## buetschliite (K₂Ca(CO₃)₂)
r2SCANh results
average volume per atom: 13.6 Å³/atom
measured: volume = 13.83 Å³/atom (diffraction)

## InTaS3I (space group P21)
r2SCAN+rVV10 results
density: 5.23 g/cm³
decomposition energy (negative if stable): 50 meV per atom
E_coh per atom: 4.52 eV/atom
density of states at the Fermi level: 0.29 per eV per atom

## magnesium pyroborate (space group P2₁/c)
PBE0 results
average volume per atom: 9.5 Å³/atom
measured: volume = 9.51 Å³/atom (293 K, diffraction)

## stannous chloride (space group P2₁/c)
r2SCAN+rVV10 results
density: 3.50 g/cm³
decomposition energy (negative if stable): 22 meV per atom
measured: SnCl2 (orthorhombic, Pnma): density = 3.9 g/cm³